Simulation summary

formula  symmetry  system  theory  remark  electron band mass [m_e]  measured
MgCN₂  R3̄m  +2.4% biaxial strain parallel to (0001), zero out-of-plane strain  GGA-PBEsol  -  0.94  -
zinc-blende CdTe  F-43m  +2.4% biaxial strain in the (001) plane  PBE+D3(BJ)+SOC  -  0.04  unstrained CdTe (zincblende, F-43m): electron mass = 0.1 m_e (300 K)
hexagonal ZnS  -  at a pressure of 5 GPa  GGA-PBE  -  0.19  ZnS (P63mc) at ambient pressure: electron mass = 0.28 m_e (experimental value quoted from Madelung's 1992 compilation)
CaZn₂As₂  P3̄m1  at a pressure of 2 GPa  WC  -  0.23  -
NaN₃  R3̄m  -  r²SCAN  doubtful: the cell's symmetry or starting geometry may have kept it from a lower structure  1.51  -
K2NiF4-type Ba₂SnO₄  -  -  WC  -  0.38  -
wurtzite AlN  P6₃mc  -1.5% biaxial strain parallel to (0001)  DFT-LDA  -  0.33  -
GeSi3  P3m1  -1% uniaxial strain along [0001]  r²SCAN  -  0.28  -
ScInAlN₃  P3m1  -  GGA-PBE  -  0.54  -
rutile SnO₂  P4₂/mnm  at a pressure of 6 GPa  GGA-PBEsol  -  0.19  SnO2 (P42/mnm) at ambient pressure: electron mass = 0.3 m_e (density-of-states)
cubic KTaO₃  -  -1.2% biaxial strain parallel to (001)  GGA-PBEsol  -  0.38  unstrained KTaO3 (perovskite, Pm-3m): electron mass = 0.8 m_e (density-of-states, Seebeck coefficient)
zinc-blende GaP  F-43m  -0.75% biaxial strain in the (001) plane  PBE+D3(BJ)  -  0.32  unstrained GaP (F-43m): electron mass = 0.35 m_e (298 K)
zinc-blende BP  F-43m  -  GFN1-xTB (tight binding)  -  0.52  electron mass = 0.67 m_e (zincblende, 300 K)
Sc₂InYN₄  Cmmm  -  GGA-PBEsol  -  0.28  -
wurtzite ZnO  P63mc  +1.6% biaxial strain in the (0001) plane, other dimensions held  GGA-PBEsol  -  0.12  unstrained ZnO (P63mc): electron mass = 0.23 m_e (single crystal, bare mass, nearly isotropic, cyclotron resonance)
zincblende AlAs  -  -  r²SCAN  -  0.31  electron mass = 0.35 m_e (zincblende, 300 K)
CaBe₂Sb₂  P3̄m1  -  WC  doubtful: the gap is so narrow that the bands may be inverted  0.33  -
cristobalite-type BPO₄  I4̄  +0.5% biaxial strain parallel to (001)  r²SCAN  -  0.56  -
layered LiCoO2  R-3m  -2% biaxial strain in the (10-10) plane  GGA-PBEsol  -  1.53  -
1T-SnS₂  -  -  PBE+D3(BJ)  -  0.38  -
β-SiC  -  -  GGA-PBEsol  -  0.29  electron mass = 0.32 m_e (3C, conductivity)
ordered In₀.₅Al₀.₅N  R3m  -1.5% biaxial strain parallel to (0001)  revPBE+D3(BJ)  -  0.15  -
alpha-B₆O  -  -3% biaxial strain parallel to (0001), zero out-of-plane strain  LAK  -  0.32  -
ordered Ge₀.₅Si₀.₅C  P4̄m2  [001] axis strained uniaxially by -1%  revPBE+D3(BJ)  -  0.29  -
AlBN₂  R3m  +3% biaxial strain parallel to (0001), zero out-of-plane strain  GGA-PBEsol  -  0.40  -
2H-LiNbS2  P63/mmc  at 12 GPa  TASK  -  0.50  -
Ca₄S₃O  Pm3̄m  -  GGA-PBE  -  0.43  -
tetragonal PbTiO3  P4mm  -  GGA-PBEsol  doubtful  0.84  -
rocksalt MgSe  Fm3̄m  +3% strain along the [110] axis, no transverse cell relaxation  GGA-PBEsol  -  0.29  -
SrGaSiH  P3m1  -  r²SCAN+D3(BJ)  -  0.28  -
ordered Ga₀.₅Al₀.₅P  P4̄m2  +1.2% biaxial strain parallel to (110)  GGA-PBEsol  -  0.35  -
GaAlSb2  P-4m2  -  r²SCAN  -  0.08  -